Calculations on Co12 P7 Ta2 (P-6) with SevenNet-0 (machine-learned potential) yield a lowest ω_opt(Γ) (< 0 if imaginary) of -51.71 1/cm.
With DFT-PBE, we obtain for Ba2 O6 Sn1 Ti1 (P4/mmm) a K_0 of 147 GPa.
With DFT-PBEsol, we obtain for C2 Cr1 Ti1 (P4/mmm) (remark: doubtful; without LO-TO splitting) a highest phonon wavenumber at q = 0 (without LO–TO splitting) of 731 1/cm.
With PET-OMat-S (machine-learned potential), we obtain for Fe1 Hf1 Ti2 (P4/mmm) an enthalpy of formation of -0.13 eV per atom.
With SCAN, we obtain for hexagonal Laves phase TaCr2 (remark: doubtful: it includes the strain energy of another functional's geometry) an enthalpy of formation of -0.07 eV per atom. Experimentally, TaCr2 (phase not stated) has a formation enthalpy of -0.0933 eV/atom.
With r2SCAN+rVV10, we obtain for As1 Au3 Li3 P1 (P3m1) (remark: doubtful: it includes the strain energy of another functional's geometry) an enthalpy of formation of -0.31 eV per atom.
With DFT-PBE, we obtain for CdS (P63mc) a theoretical energy gap of 1.07 eV. When CdS (wurtzite, zincblende) is measured, the band gap is 2.42 eV (300 K, direct).
With SevenNet-l3i5 (machine-learned potential), we obtain for Bi1 Ga2 P1 (R3m) (-2% uniaxial strain along [0001]) a mean atomic volume of 26.0 Å³ per atom.
With DFT (LDA), we obtain for Mo2Se3Te (P3m1) a theoretical direct gap E_g,dir of 0.878 eV. In experiments on Mo2Se3Te (alloy, P63/mmc), the optical gap is 1.42 eV (1 layer, photoluminescence peak).
Calculations on kesterite Ag2ZnSnS4 with SevenNet-0 (machine-learned potential) yield a Hill shear modulus of 13.82 GPa, a VRH Young's modulus of 38.02 GPa, a ΔE relative to Pmn21 of -2.61 meV/atom, a Poisson's ratio (Voigt–Reuss–Hill average) of 0.375, a polycrystalline longitudinal sound velocity of 3.872 km/s and an isotropic aggregate V_S of 1.730 km/s.
With DFT-PBE, we obtain for Ba2 S3 (I4_1md) an a of 6.099 Å, a lattice constant c of 16.14 Å, a theoretical density of 4.104 g/cm³ and a mean NN distance of 2.728 Å. Experiment gives Ba2 S3 (I41md) a = 6.112, c = 15.95 Å (single crystal, X-ray diffraction) and a density of 4.13 g/cm³ (single crystal, X-ray density, X-ray diffraction).
Calculations on InSn (P63/mmc) (+1% biaxial strain in the (11-20) plane, other dimensions held) with PBE+D3(BJ) yield a lowest ω_opt(Γ) (< 0 if imaginary) of 69.37 1/cm.